melt-quenched amorphous Cu-Si-P (28 at.% Si and 14 at.% P, balance Cu) by r²SCAN (remark: a learned potential made the glass) => CN_avg 9.430, mean bond length 2.574 Å
F-43m ZnTe (100) grown on Pnma LaAsTe (101) by r²SCAN+rVV10 with HSE06 band edges (remark: this method missed its lab check) => valence-band offset (ZnTe minus LaAsTe) -0.13 eV
Ag2HgSnTeSe3 in Cm by r²SCAN+rVV10 => electric field gradient V_zz at Hg 12.5 ×10²¹ V/m², EFG asymmetry parameter η at the Hg site 0.55, Hg NQCC (absolute value) 117 MHz, highest Hg NQR frequency 61.5 MHz
MgOs₃B₄ in Cmcm by r²SCAN with spin–orbit coupling (remark: The undoped crystal's own electrons and holes change the coefficient by 10 μV/K or more up to 10²¹ per cm³ at 300 K, up to 10²¹ at 600 K and up to 10²¹ at 900 K, and the second set's often at heavier doping and lower temperature too. Those values, of which some even have their sign reversed, hang on the overlap, and on giving electrons and holes the same relaxation time. r2SCAN can close a real gap. HSE06 gives these bands no gap) => thermopower of the undoped material at 300 K assuming DOS-proportional scattering -3 μV/K, thermopower of the undoped material at 600 K assuming DOS-proportional scattering -6 μV/K, thermopower of the undoped material at 900 K assuming DOS-proportional scattering -8 μV/K
La2Os2Cl in P63/mmc by r²SCAN+rVV10 => Os NQCC (absolute value) 185 MHz, highest Os NQR frequency 92.6 MHz
TbTe3 in Cmcm by r²SCAN+rVV10 => visible light transmittance of a 10 nm film 57 %
V₃Fe in P4/mmm by r²SCAN with spin–orbit coupling => magnetocrystalline anisotropy K -0.022 MJ/m³, magneto-crystalline anisotropy energy E_MCA -0.0023 meV per magnetic atom
cadmium pyroborate (Cd₂B₂O₅) in P-1, cadmium self-interstitial, at the allowed chemical potentials that minimize its formation energy by r²SCAN with HSE06 band edges (remark: further charges may be stable) => formation energy for E_F in the middle of the band gap 1.07 eV
CsYFeS3 in P21/m by r²SCAN+rVV10 shifted to the HSE06 gap => Δn(589 nm) 0.925
MnGaCl₅ in C2/c by r²SCAN with spin–orbit coupling => m_orb(Mn) for M ∥ b 0.005 μB, orbital magnetic moment of manganese with spins along [1 0 0.46] 0.005 μB
Rb2CuAuBr2Cl4 in I4/mmm by r²SCAN+rVV10 shifted to the HSE06 gap => index of refraction at 589 nm 1.41
tricadmium silicate (Cd₃SiO₅) in P4/nmm, cadmium self-interstitial, at the allowed chemical potentials that minimize its formation energy by r²SCAN with HSE06 band edges (remark: further charges may be stable) => formation energy at the VBM for charge state +2 -1.97 eV, formation energy at the VBM for charge state +1 0.48 eV, formation energy at the VBM for charge state 0 2.98 eV
TiSn₃O₈ in Immm, niobium incorporated on the titanium sublattice, at the allowed chemical potentials that minimize its formation energy by r²SCAN with HSE06 band edges (remark: further charges may be stable) => formation energy for E_F in the middle of the band gap -0.95 eV
MgZn₄Se₅ in P3m1, CB electrons by r²SCAN with spin–orbit coupling => Seebeck coefficient S at T = 900 K and doping concentration 1e+18 cm⁻³ -386 μV/K, Seebeck coefficient S at T = 900 K and doping concentration 1e+19 cm⁻³ -198 μV/K, Seebeck coefficient S at T = 900 K and doping concentration 1e+20 cm⁻³ -72 μV/K
Pt₂AuIn in P4/mmm by r²SCAN => electric field gradient V_zz at Pt -14.0 ×10²¹ V/m², EFG asymmetry parameter η at the Pt site 0.45, electric field gradient V_zz at Au -14.7 ×10²¹ V/m², EFG asymmetry parameter η at the Au site 0.00, Au NQCC (absolute value) 195 MHz, highest Au NQR frequency 97.4 MHz
CsVO3 in Pbcm, on the r2SCAN structure by G₀W₀@PBE => calculated minimum direct energy gap 5.45 eV
LaGa3(BO3)4 in R32, electrons by HSE06 with spin–orbit coupling => Seebeck coefficient S at T = 900 K and doping concentration 1e+18 cm⁻³ -681 μV/K, Seebeck coefficient S at T = 900 K and doping concentration 1e+19 cm⁻³ -483 μV/K, Seebeck coefficient S at T = 900 K and doping concentration 1e+20 cm⁻³ -290 μV/K, Seebeck coefficient S at T = 900 K and doping concentration 1e+21 cm⁻³ -113 μV/K
LaIrPdSi₂ in I-4m2, 193Ir Mössbauer spectroscopy by r²SCAN => quadrupole splitting (QS) at the Ir site -2.30 mm/s, electric field gradient V_zz at Ir -14.9 ×10²¹ V/m², EFG asymmetry parameter η at the Ir site 0.00
Au₃Cd in Pm-3m by r²SCAN => electric field gradient V_zz at Au -7.55 ×10²¹ V/m², EFG asymmetry parameter η at the Au site 0.00, Au NQCC (absolute value) 99.9 MHz, highest Au NQR frequency 49.9 MHz
potassium tetrafluoroferrate(III) (KFeF₄) in Cmcm by r²SCAN with spin–orbit coupling => magnetocrystalline anisotropy K 0.050 MJ/m³, magneto-crystalline anisotropy energy E_MCA 0.028 meV per magnetic atom
LuCuS2 in P3m1, holes by HSE06 with spin–orbit coupling => Seebeck coefficient S at T = 600 K and doping concentration 1e+18 cm⁻³ 664 μV/K, Seebeck coefficient S at T = 600 K and doping concentration 1e+19 cm⁻³ 466 μV/K, Seebeck coefficient S at T = 600 K and doping concentration 1e+20 cm⁻³ 274 μV/K, Seebeck coefficient S at T = 600 K and doping concentration 1e+21 cm⁻³ 107 μV/K
LiTiF₅ in C2/c, niobium incorporated on the titanium sublattice, at the allowed chemical potentials that minimize its formation energy by r²SCAN with HSE06 band edges (remark: further charges may be stable) => formation energy at the VBM for charge state +1 -4.27 eV, formation energy at the VBM for charge state 0 1.19 eV
zircon-type dysprosium vanadate, using the r²SCAN-relaxed structure by G0W0 and the Bethe-Salpeter equation, for the lowest exciton, which may be dark or indirect (remark: 4f levels left out) => calculated optical band gap 3.93 eV; vs experimental value: band gap 3.72 eV (powder, diffuse reflectance)
Fe₂CoPt₂ in C2/m by r²SCAN => electric field gradient V_zz at Pt -4.64 ×10²¹ V/m², EFG asymmetry parameter η at the Pt site 0.53